At the PBE+D3 level, rutile ZnF2 in P42/mnm (+3% uniaxial strain along [001], other dimensions held) (remark: doubtful) shows a mh* (harmonic average over directions) of 3.619 mₑ. At the DFT-LDA level, B2Fe4MnP in I4/mcm, no. 140 (biaxially strained by -4.5% in the (100) plane, cell otherwise fixed) shows a magnetization M of 0.4 Bohr magnetons per atom. Experimentally, unstrained B2Fe4MnP (alloy, tetragonal Cr5B3 type, I4/mcm) has a saturation moment per atom of 0.9387 μB (5 K, SQUID magnetometry). According to DFT (PBEsol), NaSbTe2 in R-3m, no. 166 (+3.6% [0001] uniaxial strain) has a min. optical phonon freq. at Γ (imag. as negative) of 84.41 1/cm. According to GFN1-xTB (tight binding), ordered WSe1.5S0.5 in Cm, no. 8 (under biaxial strain of +3% in the (100) plane) (remark: doubtful) has an average electron effective mass of 0.62 mₑ. According to DFT (PBE), Cs2O in R-3m, no. 166 (under biaxial strain of -1% in the (0001) plane) (remark: doubtful) has an orientationally averaged electronic relative permittivity εr,∞ of 4.650. At the SevenNet-l3i5 (machine-learned potential) level, cubic Br3PbRb shows a compression modulus of 19 GPa. At the rigid-ion Morse (force field) level, O6SnTi2 in C2, no. 5 (under biaxial strain of -1% in the (001) plane) shows an average in-plane stress (tensile positive) of -0.408 GPa. At the DFT (PBEsol) level, CZn2 in Fm-3m, no. 225 shows a density of 7.028 g/cm³, an average nearest-neighbour interatomic distance of 2.221 angstrom, an a-axis lattice constant of 5.129 angstrom and an average distance from the Zn site to its 4 nearest neighbors of 2.221 angstrom.